Calculated properties

wurtzite cadmium sulphide (P6₃mc, No. 186), -1% uniaxial strain along [0001]
functional: GGA-PBEsol
remark: without LO-TO splitting
maximum zone-center phonon frequency (no LO-TO splitting): 297 cm⁻¹
experimental value: CdS (F-43m): highest zone-centre phonon = 246 cm⁻¹ (film, 4.1 nm, 100 K, in situ resonant Raman)

orthorhombic ordered Si₀.₅Ge₀.₁₂₅Sn₀.₃₇₅ (Cmm2, No. 35)
functional: LDA
remark: without LO-TO splitting
maximum zone-center phonon frequency (no LO-TO splitting): 436 cm⁻¹

In4AlPAs4 (Imm2), +1% uniaxial strain along [100]
functional: PET-OMAD-S (machine-learned potential)
remark: without LO-TO splitting
maximum zone-center phonon frequency (no LO-TO splitting): 340 cm⁻¹

ScPtPdIn (F-43m), -3.6% biaxial strain in the (111) plane
functional: r²SCAN
remark: without LO-TO splitting
maximum zone-center phonon frequency (no LO-TO splitting): 245 cm⁻¹

alpha-Sn (Fd-3m), +0.5% biaxial strain in the (110) plane
functional: HSE
remark: without LO-TO splitting
maximum zone-center phonon frequency (no LO-TO splitting): 194 cm⁻¹
experimental value: Sn (diamond cubic (alpha-Sn), Fd-3m): highest zone-centre phonon = 198 cm⁻¹ (film, 300 K, Raman spectroscopy)

CdSiBr6 (R-3)
functional: SG4
remark: without LO-TO splitting
maximum zone-center phonon frequency (no LO-TO splitting): 311 cm⁻¹

tetragonal LaAgTe (P4/nmm, No. 129)
functional: r²SCAN
remark: without LO-TO splitting
maximum zone-center phonon frequency (no LO-TO splitting): 139 cm⁻¹

monoclinic KRbCu₂ZrTe₄ (P2, No. 3)
functional: HSE
remark: without LO-TO splitting
maximum zone-center phonon frequency (no LO-TO splitting): 247 cm⁻¹

rhombohedral Cd₃SnSeTe₃ (R3m, No. 160), on the lattice of Cd3ZnSeTe3
functional: PET-OMAD-S (machine-learned potential)
remark: without LO-TO splitting
maximum zone-center phonon frequency (no LO-TO splitting): 191 cm⁻¹

hexagonal Ti₄AgInN₂ (P6̄m2, No. 187)
functional: PET-OMat-S (machine-learned potential)
remark: without LO-TO splitting
maximum zone-center phonon frequency (no LO-TO splitting): 590 cm⁻¹

tetragonal VIr₅ (P4/mmm, No. 123)
functional: GGA-PBEsol
remark: without LO-TO splitting
maximum zone-center phonon frequency (no LO-TO splitting): 281 cm⁻¹

orthorhombic WZrTi₂N₄ (Pmm2, No. 25)
functional: GGA-PBEsol
remark: without LO-TO splitting
maximum zone-center phonon frequency (no LO-TO splitting): 691 cm⁻¹

cubic barium calcium tungstate (Ba₂CaWO₆) (Fm3̄m, No. 225)
functional: r²SCAN
remark: without LO-TO splitting
maximum zone-center phonon frequency (no LO-TO splitting): 841 cm⁻¹
experimental value: highest zone-centre phonon = 838 cm⁻¹ (powder, Raman)

tiemannite (mercury selenide), -2% biaxial strain in the (110) plane
functional: r²SCAN
remark: without LO-TO splitting
maximum zone-center phonon frequency (no LO-TO splitting): 123 cm⁻¹
experimental value: unstrained HgSe (F-43m): highest zone-centre phonon = 132 cm⁻¹ (far-infrared reflectivity)

Cs2PoBrCl5 (I4mm)
functional: r²SCAN
remark: without LO-TO splitting
maximum zone-center phonon frequency (no LO-TO splitting): 276 cm⁻¹

MnPd2Pb (Fm-3m), +2.4% biaxial strain in the (001) plane, other dimensions held
functional: r²SCAN
remark: without LO-TO splitting
maximum zone-center phonon frequency (no LO-TO splitting): 138 cm⁻¹

WRu4Al3 (I4/mmm), -0.75% uniaxial strain along [100]
functional: MACE-MPA-0 (machine-learned potential)
remark: without LO-TO splitting
maximum zone-center phonon frequency (no LO-TO splitting): 331 cm⁻¹

tetragonal Au₂HgGeTe₄ (I4̄2m, No. 121), +0.5% uniaxial strain along [100]
functional: r²SCAN
remark: without LO-TO splitting
maximum zone-center phonon frequency (no LO-TO splitting): 206 cm⁻¹

SrIn5 (F-43m)
functional: LDA
remark: without LO-TO splitting
maximum zone-center phonon frequency (no LO-TO splitting): 184 cm⁻¹

monoclinic In₂SnBi₂ (C2/m, No. 12), -1% biaxial strain in the (100) plane
functional: GGA-PBEsol
remark: without LO-TO splitting
maximum zone-center phonon frequency (no LO-TO splitting): 113 cm⁻¹

tetragonal In₂AlP₂As (I4̄m2, No. 119), -1.6% biaxial strain in the (001) plane
functional: r²SCAN
remark: without LO-TO splitting
maximum zone-center phonon frequency (no LO-TO splitting): 412 cm⁻¹

monoclinic ordered Cd₀.₅Hg₀.₂₅Zn₀.₂₅Se (Cm, No. 8), -0.8% biaxial strain in the (001) plane
functional: Stillinger-Weber (force field)
remark: without LO-TO splitting
maximum zone-center phonon frequency (no LO-TO splitting): 307 cm⁻¹

rhombohedral ordered InP₀.₂₅As₀.₂₅Sb₀.₅ (R3m, No. 160)
functional: r²SCAN
remark: without LO-TO splitting
maximum zone-center phonon frequency (no LO-TO splitting): 299 cm⁻¹

orthorhombic CSi₇ (Amm2, No. 38)
functional: PET-OMAD-S (machine-learned potential)
remark: without LO-TO splitting
maximum zone-center phonon frequency (no LO-TO splitting): 635 cm⁻¹